Calculated properties

At the r²SCAN level, BeZn$_{3}$Te$_{4}$ (space group P3m1) shows a lowest zone-centre optic mode frequency (negative when imaginary) of 37.22 cm^-1.
According to GGA-PBEsol, ScYO$_{3}$ (space group R$\bar{3}$) has a shear modulus (VRH average) of 70.41 GPa, a Hill-averaged Young's modulus of 184.8 GPa, a C11 of 287.5 GPa, a C12 of 146.3 GPa and a C13 of 105.2 GPa.
At the HSE06+BSE level, Be$_{3}$ZnS$_{2}$Se$_{2}$ (space group R3m) (-1.5% biaxial strain in the (0001) plane) shows a n(589 nm) with excitonic effects of 2.474.
At the HSE level, SrHSI (space group P6$_{3}$mc) (on the lattice of SrHSBr) (remark: without LO-TO splitting) shows a top zone-centre optical mode of 2712 cm^-1.
According to PBEsol0, 1T-PtS2 (space group P-3m1) (+0.75% shear strain between [1-100] and [0001]) has a calculated VBM–CBM gap of 1.91 eV. Experiment gives unstrained PtS2 (P-3m1) a band gap of 0.95 eV.
According to HSE, YPdP (space group F$\bar{4}$3m) has a formation energy per atom of -1.26 eV atom⁻¹.
According to WC, strontium orthosilicate (space group I4/mmm) has a hole conductivity effective mass (directional harmonic mean) of 1.162 m_0.
According to GGA-PBEsol, platinum(II) sulfide (space group P4$_{2}$/m) (+1.5% biaxial strain in the (001) plane) (remark: without LO-TO splitting) has a top zone-centre optical mode of 444 cm^-1.
At the SCAN level, TaRuCu$_{2}$ (space group I4/mmm) shows a N(E) within ~0.2 eV of E$_{F}$ of 0.403 states/eV per atom and a mean magnitude of the group velocity on the Fermi surface of 4.353 10⁵ m/s.
According to GGA-PBEsol, Mg$_{2}$BiN$_{3}$ (space group Cmc2$_{1}$) has a volume per atom of 14.4 Å³/atom.
At the GGA-PBEsol level, Sr$_{2}$Ca$_{4}$TeSe$_{5}$ (space group C2/m) (remark: doubtful: it relaxed to a cell whose proportions differ from the given one's by over 8%) shows a longitudinal wave velocity of the polycrystalline aggregate of 4.539 km/s, a v$_{t}$ (polycrystal) of 2.677 km/s and a θ$_{D}$^el of 291.9 K.
At the SOGGA11 level, yttrium niobate (space group P2/c) shows a volume per atom of 12.8 Å³/atom. As measured, YNbO4 (C2/c) has a volume of 12.22 Å³/atom (diffraction).